DFT (PBEsol) run on Mn4SnC2As (P-6m2, No. 187) (remark: not the ground state) finished: cell volume per atom = 11.5 Å³ per atom
r2SCAN+D3(BJ) run on elemental tin (Cmcm, No. 63), -1.5% biaxial strain in the (001) plane finished: cell volume per atom = 36.8 Å³ per atom; vs lab value: unstrained Sn (I41/amd): volume 27.05 Å³/atom (diffraction)
GFN1-xTB (tight binding) run on In5GaAlN7 (R3m) finished: cell volume per atom = 13.3 Å³ per atom
DFT (r2SCAN) run on Co2Ti3O8 (C2/m, No. 12) finished: cell volume per atom = 10.8 Å³ per atom
SG4 run on VWNi8 (Pmmm, No. 47) finished: cell volume per atom = 11.1 Å³ per atom
rVV10 run on C7H11NO4 (P21), at 4 GPa finished: cell volume per atom = 6.9 Å³ per atom; vs lab value: C7H11NO4 (P21) at ambient pressure: volume 8.09 Å³/atom (100 K, diffraction)
DFT (PBEsol) run on MgY2Ni9 (R3m), +1.5% biaxial strain in the (10-10) plane finished: cell volume per atom = 13.6 Å³ per atom
DFT (r2SCAN) run on Li3AuI4 (Amm2, No. 38) finished: cell volume per atom = 33.0 Å³ per atom